DFT results

Within PBEsol, PtTl4 [Im-3m] (at 4 GPa) is found to have a volume per atom of 26 Å³ per atom.

Within AIREBO (force field), diamond (C) (ε_biax = +1% in the (001) plane) is found to have a volume per atom of 6 Å³ per atom. Measurements on unstrained C (Fd-3m) find a volume of 5.67 Å³/atom (293 K, diffraction).

hexagonal Cu₃S₂Se [P6̄m2, no. 187] (ε_biax = -4.5% in the (0001) plane) was studied in SevenNet-l3i5 (machine-learned potential), where its volume per atom equals 17 Å³ per atom.

PbGeO3 [Pm-3m] (-2% uniaxial strain along [001]) was studied in SevenNet-0+D3(BJ) (machine-learned potential), where its volume per atom equals 12 Å³ per atom. In the lab, unstrained PbGeO3 (R-3) shows a volume of 17.08 Å³/atom (293 K, diffraction).

Within LDA, trigonal Al₃In₃PAs₅ [P3m1, no. 156] (ε_biax = +3% in the (0001) plane) is found to have a volume per atom of 26 Å³ per atom.

Y2CdSe4 [P3m1] (at 1 GPa) was studied in SevenNet-0 (machine-learned potential), where its volume per atom equals 34 Å³ per atom.

Within SevenNet-l3i5+D3(BJ) (machine-learned potential), trigonal MoWSe₃Te [P3m1, no. 156] is found to have a volume per atom of 21 Å³ per atom.

Within LDA, trigonal AlCuTe₂ [P3m1, no. 156] is found to have a volume per atom of 26 Å³ per atom.

MnP-type NiGe (+1.6% [100] uniaxial strain) was studied in PET-MAD-S 1.6 (machine-learned potential), where its volume per atom equals 13 Å³ per atom. In the lab, unstrained NiGe (Pnma) shows a volume of 13.40 Å³/atom (diffraction).

Within PBE, HfMn2Ni20P6 [Fm-3m] is found to have a volume per atom of 12 Å³ per atom.

Within SCAN, simple cubic Ge is found to have a volume per atom of 19 Å³ per atom. When Ge (Fd-3m) is measured, the volume is 22.64 Å³/atom (298 K, diffraction).

Within RPBE, NaCl-type NaI is found to have a volume per atom of 37 Å³ per atom. Experiment gives it a volume of 33.90 Å³/atom (diffraction).